First-principles data

| Crystal | Space group | Functional | Result | experiment |
|---|---|---|---|---|
| NbVF6 | I4/mmm | r2SCAN | shear modulus (Hill average) 28.93 GPa; Young's modulus (Hill average) 78.28 GPa; largest spin moment on one atom 2.251 μB; Poisson's ratio (Hill average) 0.353 | - |
| Mg2CuGaSe4 | I-42m | PET-OMAD-S (machine-learned potential) | shear modulus (Hill average) 19.58 GPa; Young's modulus (Hill average) 52.48 GPa; elastic constant C11 69.88 GPa; elastic constant C12 46.09 GPa; elastic constant C13 46.67 GPa; elastic constant C33 73.53 GPa | - |
| Ti6IrBi | Pm-3 | HISS | shear modulus (Hill average) 64.55 GPa; Young's modulus (Hill average) 170.9 GPa; elastic constant C11 289.6 GPa; elastic constant C12 97.11 GPa; elastic constant C44 49.15 GPa; Poisson's ratio (Hill average) 0.323 | - |
| Pb4CdSnS6 | P-3m1 | PBEsol | shear modulus (Hill average) 28.24 GPa; Young's modulus (Hill average) 73.82 GPa; elastic constant C11 96.76 GPa; elastic constant C12 45.06 GPa; elastic constant C13 49.65 GPa | - |
| YLu5WO12 | P1 | PBEsol | shear modulus (Hill average) 71.17 GPa; Young's modulus (Hill average) 185.8 GPa; highest zone-centre vibration of the computed cell 788.7 cm⁻¹; energy of mixing from Y6WO12 and Lu6WO12 in the R-3 structure 0.641 meV/atom; Poisson's ratio (Hill average) 0.305; longitudinal speed of sound in a polycrystal 5.257 km/s | - |
| SnRuGe | F-43m | PET-OMat-S (machine-learned potential) | shear modulus (Hill average) 28.25 GPa; Young's modulus (Hill average) 78.22 GPa; elastic constant C11 154.5 GPa; elastic constant C12 91.90 GPa; elastic constant C44 26.37 GPa; Poisson's ratio (Hill average) 0.384 | - |
| Ga3BN2P2 | P-4m2 | PBEsol | shear modulus (Hill average) 91.80 GPa; Young's modulus (Hill average) 227.6 GPa; elastic constant C11 288.1 GPa; elastic constant C12 45.96 GPa; elastic constant C13 104.3 GPa | - |
| Ba3Pt3AlZn2In3 | Cm | PET-OMat-S (machine-learned potential) | shear modulus (Hill average) 16.97 GPa; Young's modulus (Hill average) 45.53 GPa; highest zone-centre vibration of the computed cell 295.5 cm⁻¹; energy of mixing from BaPtZnIn and BaPtAlIn in the R3m structure -0.532 meV/atom; Poisson's ratio (Hill average) 0.341; longitudinal speed of sound in a polycrystal 3.045 km/s | - |
| ZnIn6SnN8 | P-42m | PBEsol | shear modulus (Hill average) 54.01 GPa; Young's modulus (Hill average) 143.2 GPa; elastic constant C11 178.6 GPa; elastic constant C12 118.3 GPa; elastic constant C13 116.5 GPa; elastic constant C33 170.0 GPa | - |
| HfZrIr2As2 | P-4m2 | PBEsol | shear modulus (Hill average) 63.56 GPa; Young's modulus (Hill average) 169.8 GPa; elastic constant C11 262.4 GPa; elastic constant C12 117.1 GPa; elastic constant C13 137.8 GPa; elastic constant C33 242.1 GPa | - |
| CsLiZnO2 | I-4m2 | LDA | shear modulus (Hill average) 35.51 GPa; Young's modulus (Hill average) 90.80 GPa; elastic constant C11 163.7 GPa; elastic constant C12 26.39 GPa; elastic constant C13 35.28 GPa | - |
| TiNiCuAl | P-6m2 | EAM (force field) | shear modulus (Hill average) 21.73 GPa; Young's modulus (Hill average) 59.63 GPa; elastic constant C11 112.0 GPa; elastic constant C12 81.50 GPa; elastic constant C13 42.71 GPa; elastic constant C33 140.1 GPa | - |
| In4GaP2Sb3 | R3m | SevenNet-l3i5+D3(BJ) (machine-learned potential) | shear modulus (Hill average) 17.54 GPa; Young's modulus (Hill average) 46.80 GPa; elastic constant C11 70.51 GPa; elastic constant C12 33.65 GPa; elastic constant C13 31.68 GPa; elastic constant C33 91.12 GPa | - |
| NiPtSb2 | P-3m1 | SevenNet-0 (machine-learned potential) | shear modulus (Hill average) 9.97 GPa; Young's modulus (Hill average) 29.11 GPa; elastic constant C11 134.0 GPa; elastic constant C12 121.3 GPa; elastic constant C13 104.3 GPa; elastic constant C33 188.1 GPa | - |
| SrNb2O6 | C2/m | PBEsol | shear modulus (Hill average) 45.89 GPa; Young's modulus (Hill average) 118.5 GPa; Poisson's ratio (Hill average) 0.292; longitudinal speed of sound in a polycrystal 5.768 km/s; transverse speed of sound in a polycrystal 3.128 km/s | - |
| ZrV2N | P4/nmm | SevenNet-l3i5 (machine-learned potential) | shear modulus (Hill average) 63.80 GPa; Young's modulus (Hill average) 171.1 GPa; elastic constant C11 323.1 GPa; elastic constant C12 178.3 GPa; elastic constant C13 94.24 GPa; elastic constant C33 264.4 GPa | - |
| Cs2TlInI4 | P2/m | LDA | shear modulus (Hill average) 6.50 GPa; Young's modulus (Hill average) 17.35 GPa; Poisson's ratio (Hill average) 0.335; longitudinal speed of sound in a polycrystal 2.288 km/s; transverse speed of sound in a polycrystal 1.139 km/s | - |
| Zr3VCN | Imm2 | MACE-MPA-0 (machine-learned potential) | shear modulus (Hill average) 65.16 GPa; Young's modulus (Hill average) 170.6 GPa; Poisson's ratio (Hill average) 0.309; longitudinal speed of sound in a polycrystal 6.121 km/s; transverse speed of sound in a polycrystal 3.217 km/s; elastic Debye temperature 430.4 K | - |
| wakefieldite (YVO4) | - | PBEsol | shear modulus (Hill average) 50.70 GPa; Young's modulus (Hill average) 135.5 GPa; elastic constant C11 248.2 GPa; elastic constant C12 50.68 GPa; elastic constant C13 87.28 GPa; elastic constant C33 316.2 GPa | Young's modulus = 133 GPa, C11 = 244.5 GPa (zircon, 300 K, ultrasonic), C12 = 48.9 GPa, C13 = 81.2 GPa, C33 = 313.7 GPa (zircon, 300 K, ultrasonic) |
| CsKFeGeTe4 | I222 | PBEsol | shear modulus (Hill average) 8.69 GPa; Young's modulus (Hill average) 22.62 GPa; highest zone-centre vibration of the computed cell 244.2 cm⁻¹; largest spin moment on one atom 3.240 μB; energy of mixing from K2FeGeTe4 and Cs2FeGeTe4 in the I-42m structure 10.28 meV/atom; Poisson's ratio (Hill average) 0.301 | - |
| HfRh6Ga | P4/mmm | PET-OMat-S (machine-learned potential) | shear modulus (Hill average) 81.32 GPa; Young's modulus (Hill average) 215.7 GPa; elastic constant C11 340.1 GPa; elastic constant C12 102.9 GPa; elastic constant C13 176.7 GPa; elastic constant C33 266.3 GPa | - |
| LaZnGa2Al4 | P4/mmm | PET-MAD-S 1.6 (machine-learned potential) | shear modulus (Hill average) 38.54 GPa; Young's modulus (Hill average) 99.67 GPa; elastic constant C11 118.2 GPa; elastic constant C12 52.57 GPa; elastic constant C13 56.38 GPa; elastic constant C33 164.8 GPa | - |
| Hf2NbCN2 | I4/mmm | PET-OMAD-S (machine-learned potential) | shear modulus (Hill average) 180.3 GPa; Young's modulus (Hill average) 440.8 GPa; elastic constant C11 517.4 GPa; elastic constant C12 216.8 GPa; elastic constant C13 95.45 GPa; elastic constant C33 537.4 GPa | - |
| ZrRuAl2 | F-43m | PET-OMAD-S (machine-learned potential) | shear modulus (Hill average) 34.23 GPa; Young's modulus (Hill average) 95.31 GPa; elastic constant C11 159.5 GPa; elastic constant C12 141.2 GPa; elastic constant C44 75.83 GPa; Poisson's ratio (Hill average) 0.392 | - |